Calculated properties

According to LAK, Ag (Fm-3m) (-1.5% biaxial strain in the (111) plane) (remark: doubtful: the k-mesh, or the interpolation on it, may be too coarse) has an energy relative to the unstrained cell of 4.887 meV/atom and a mean in-plane stress, positive in tension of -2.302 GPa.

At the TPSS level, iron monoboride (Cmcm) (remark: doubtful) shows a volume of 7.9 Å³ per atom. In experiments on FeB (Pnma), the volume is 8.23 Å³/atom (300 K, diffraction).

At the DFT-r2SCAN level, Sc2Mg3O6 (R3m) shows a bulk modulus of 144 GPa.

At the DFT-r2SCAN level, PtNi (Pmma) (external pressure of 9 GPa) shows a density of states within about 0.4 eV of the Fermi level of 1.018 states/eV per atom, a spin polarisation near the Fermi level of -59.36 % and a largest spin moment on one atom of 0.940 μB. In experiments on Ni0.5Pt0.5 (alloy, Fm-3m) at ambient pressure, the ordered moment is 0.28 μB (for Ni, magnetic diffuse neutron scattering).

According to PET-OMat-S (machine-learned potential), germanium(IV) sulfide (I-42d) (uniaxial strain ε = +1.5% along [001]) has an energy relative to the unstrained cell of 0.347 meV/atom and a uniaxial stress, positive in tension of 0.235 GPa.

At the MACE-MPA-0 (machine-learned potential) level, V4N (Pm-3m) ((110) in-plane biaxial strain of -0.5%) shows an energy relative to the unstrained cell of 0.289 meV/atom and a mean in-plane stress, positive in tension of -0.758 GPa.

At the HSE06+D3 level, GaInCl6 (C2) shows a mean distance from the Ga site to its 6 nearest neighbours of 2.376 Å.

At the GW (G0W0 from PBE) level, AlGa5P2As4 (Pmm2) shows a calculated band gap of 1.87 eV.